DFT results

Q: What does r²SCAN give for orthorhombic CsSm₂CuSe₄(130) surface (Cmcm)?
A: The surface energy is 0.37 J/m².

Task: estimate the r²SCAN result for Mn12Ge5 (I4/m).
Answer: largest site-resolved magnetic moment 3.74 Bohr magnetons, net magnetization 0.00 T, spin polarization ratio at the Fermi energy (absolute value) 0.00 % and energy of the lowest non-ferromagnetic order relative to the ferromagnetic state -92 meV per magnetic atom

Q: What does r2SCAN+rVV10 give for SrAu3Si2 (Cmcm)?
A: The formation energy from the elements is -0.47 eV per atom.

Q: What does r²SCAN give for trigonal YMn₂C₂ (P-3m1)?
A: The formation energy from the elements is -0.25 eV per atom.

Q: What does r²SCAN give for orthorhombic V₅InC₂(012) surface (Immm)?
A: The surface energy is 2.24 J/m².

Q: What does r²SCAN give for tetragonal LaMn₂P₂(103) surface (I4/mmm)?
A: The vacuum work function is 3.03 eV.

Q: What does the study of doping limits (r2SCAN+rVV10, against HSE06's band edges) give for monoclinic Cu₂CdSnSe₂S₂ (C2)?
A: The depth of the n-type pinning level below the bottom of the conduction band is 0.24 eV and the p-type Fermi-level pinning energy above the valence-band maximum is 0.07 eV.

Task: estimate the r2SCAN+rVV10 result for triclinic Ag₄Hg₃Sn₂Se₉ (P1).
Answer: compression modulus 35 GPa

Task: estimate the r²SCAN result for rhombohedral In₃AsS₃ (R3m).
Answer: magnetic moment 0.00 μB/atom

Task: estimate the r2SCAN+U result for trigonal YCrSbO₆ (P-31c).
Answer: calculated energy gap 0.18 eV

Q: What does r²SCAN give for cubic Ni₇BeSi₁₆ (Fm-3m)?
A: The compression modulus is 149 GPa.

Q: What does r²SCAN give for orthorhombic La₂Ni₂Cd(010) surface (Cmmm)?
A: The *OH adsorption energy ΔE from r2SCAN is -1.79 eV, the ΔE_Cl* (r2SCAN) is -2.85 eV and the r2SCAN adsorption energy of Cl relative to that of OH is -1.055 eV.

Q: What does r²SCAN give for orthorhombic ordered Hf₀.₅Ti₁.₅N(031) surface (Amm2)?
A: The surface energy is 2.28 J/m².

Task: estimate the r²SCAN result for orthorhombic Al₂SnO₅ (Cmcm).
Answer: self-trapped hole level depth 2.74 eV and STH binding energy 1.10 eV

Q: What does r²SCAN give for epsilon-TaN (P-62m)?
A: The theoretical density is 14.25 g/cc, the formation energy with respect to competing phases is -108 meV atom⁻¹, the cohesive energy Ec is 7.73 eV per atom and the D(EF) is 0.08 per eV per atom.
In the lab, TaN (P-62m) shows a density of 13800 kg/m³ (ε, hexagonal) and a cohesive energy of 7.8 eV per atom (hexagonal, atomization enthalpy at 298 K, thermochemical cycle).

Task: estimate the r2SCAN+rVV10 result for monoclinic ordered Mg₀.₅Cd₀.₅Te₀.₂₅Se₀.₇₅ (C2).
Answer: volume 28.7 A^3/atom

Task: estimate the RPBE result for orthorhombic Ti₅Sn(010) surface (Cmmm) (remark: on the Ti side of (010), next to Ti).
Answer: dissociation barrier of adsorbed CO₂ (RPBE) 0.37 eV and E_ads(dissociated CO₂, adjacent fragments, RPBE) -5.55 eV

Q: What does r²SCAN give for Fe13Pb3 (Pm-3m)?
A: The largest site-resolved magnetic moment is 3.01 Bohr magnetons, the net magnetization is 1.82 T, the spin polarization ratio at the Fermi energy (absolute value) is 40 % and the energy of the lowest non-ferromagnetic order relative to the ferromagnetic state is 91 meV per magnetic atom.

Task: estimate the a Pourbaix diagram (r2SCAN, with tabulated energies of ions and oxides) result for Sn7Ge16WO48 (C2) (pH: 7).
Answer: ΔG_pbx (pH 7, 1.23 V) 0.14 eV per atom, dissolved plus gaseous atom fraction on an O- and H-free basis (pH = 7, E = 1.23 V) 71 % and volume ratio of oxygen-containing solid products to the parent phase at pH 7 and 1.23 V 0.3

Task: estimate the HSEsol result for hexagonal WN₂ (P6₄22).
Answer: formation energy from the elements -0.13 eV per atom

Task: estimate the r2SCANh result for ScO2 (C2/m).
Answer: formation energy from the elements -3.17 eV per atom

Q: What does HSE give for tetragonal LuBi₂O₄Cl (P4/mmm)?
A: The calculated Eg^dir is 2.74 eV and the calculated electronic band gap Eg with SOC included is 2.26 eV.

Task: estimate the r2SCAN+U+rVV10 result for MoO(PO4) (P4/n).
Answer: formation energy from the elements -2.24 eV per atom

Q: What does HSE give for orthorhombic BaCu₂Te₂ (Pnma)?
A: The p-type Fermi surface complexity factor calculated with the HSE06 hybrid functional is 1.0, the smallest principal hole effective mass (HSE06) is 0.25 m_0, the largest principal hole effective mass (HSE06) is 0.85 m_0, the minimum same-k energy spacing between the topmost valence band and the next near the valence band maximum in HSE06 is 0.14 eV, the assured hole Fermi surface complexity factor (HSE06) is 1.0 and the assured DOS mass md* for holes from HSE06 is 0.44 m_0.